Calculated properties

MoWVTi [F-43m] | r2SCAN meta-GGA | formation energy -0.07 eV/atom
potassium scandium diphosphate [P21/c] | r2SCAN meta-GGA | elastic constant (C44) 20.6 GPa | elastic constant (C55) 24.6 GPa | elastic constant (C66) 59.2 GPa | elastic constant (C15) 5.5 GPa | elastic constant (C25) 6.3 GPa | elastic constant (C35) -7.9 GPa
Pt2RhW [I-4m2] | r2SCAN meta-GGA | interband ε2 (0.5 eV) 35 | interband ε2 (0.75 eV) 47 | interband ε2 (1 eV) 40 | interband ε2 (1.25 eV) 31 | interband ε2 (1.5 eV) 29 | interband ε2 (2 eV) 37
CoFeRbAs2 [I-4m2] | r2SCAN meta-GGA | calculated band gap 0.00 eV
NiNa2Br4 [Cmmm] | r2SCAN+U+rVV10 | volume 26.8 Å³/atom
G-phase Ni16Ti6Ge7 | r2SCAN meta-GGA | electrons per atom (filled shells, Ti 3d) 2.9 | band centre from the Fermi level (filled shells, Ti 3d) -1.96 eV | electrons per atom (filled shells, Ni 3d) 8.9 | band centre from the Fermi level (filled shells, Ni 3d) -2.29 eV | electrons per atom (filled shells, Ge 4s) 1.4 | band centre from the Fermi level (filled shells, Ge 4s) -10.22 eV
manganese orthogermanate [Pbam] | r2SCAN+U | shear modulus 73.5 GPa | Young's modulus 194 GPa | Poisson ratio 0.32 | density 5.66 g/cm³ | hydrostatic bulk modulus 182 GPa | universal anisotropy index 0.84; vs experiment: density = 5.69 g/cm³ (δ, Sr2PbO4 type, powder, X-ray density); Mn2GeO4 (olivine, Pnma): bulk modulus = 123 GPa (powder, 300 K, high-pressure synchrotron x-ray diffraction)
ZnCuRhMg3Y3 [P-6] | r2SCAN meta-GGA | nearest neighbours (Mg–Cu) 2.68 Å | nearest neighbours (Mg–Zn) 2.90 Å | nearest neighbours (Y–Rh) 2.91 Å
Al4ZnPt [I41/amd] | r2SCAN meta-GGA | reflectance (450 nm) 49 % | reflectance (550 nm) 34 % | reflectance (633 nm) 43 % | reflectance (650 nm) 48 %
Ag3Dy2CsTe5 [Cmcm] | r2SCAN+rVV10 | volume 30.8 Å³/atom; vs experiment: volume = 30.92 Å³/atom (293 K, diffraction)
Pd3Ni3Ge2Si [P-62m] | r2SCAN meta-GGA | width of hyperbolic range 0.00 eV | mean interband ε2 from 800 to 2500 nm 30
ZrTi3N4 [Cmmm] | r2SCAN meta-GGA | absorption of a small sphere in water (400 to 700 nm) 48 μm²/μm³ | absorption of a small sphere in water (700 to 1350 nm) 1.5 μm²/μm³